First-principles data

monoclinic As$_4$S$_3$Se$_3$ in Cm, No. 8, 2D slab, N = 2 layers / PBE+D3(BJ) / calculated min. direct gap 0.890 eV
wurtzite GaN in P6$_3$mc, No. 186, (10-10) facet, t$_{film}$ = 13.8 Å / HSE06@PBE / calculated min. direct gap 2.885 eV; vs experimental value: bulk GaN (2H, P63mc): band gap = 3.39 eV (300 K)
tetragonal AlPS$_4$ in I-4, No. 82, (100) facet, t$_{film}$ = 11.1 Å / HSEsol / calculated min. direct gap 3.117 eV
monoclinic O$_4$SiTi in C2/m, No. 12 / r2SCAN meta-GGA / calculated min. direct gap 3.159 eV
6H-CdI$_2$ in P-3m1, No. 164, 2D slab, N = 2 layers / HSE06 hybrid DFT / calculated min. direct gap 3.507 eV; vs experimental value: CdI2 (P63mc): smallest direct gap = 3.8 eV (at an unstated temperature, by optical reflectivity, on a single crystal)
chalcopyrite As$_2$CdGe, (110) facet, t$_{film}$ = 6.3 Å / DFT (PBE) / calculated min. direct gap 0.475 eV; vs experimental value: bulk As2CdGe (I-42d): band gap = 0.53 eV
monoclinic AlBN$_2$ in Cm, No. 8, (010) facet, t$_{film}$ = 4.1 Å / HSE06@PBE / calculated min. direct gap 2.737 eV
LaLuCO in R3m / r2SCAN meta-GGA (remark: doubtful: the gap is so narrow that the bands may be crossed or inverted) / calculated min. direct gap 0.191 eV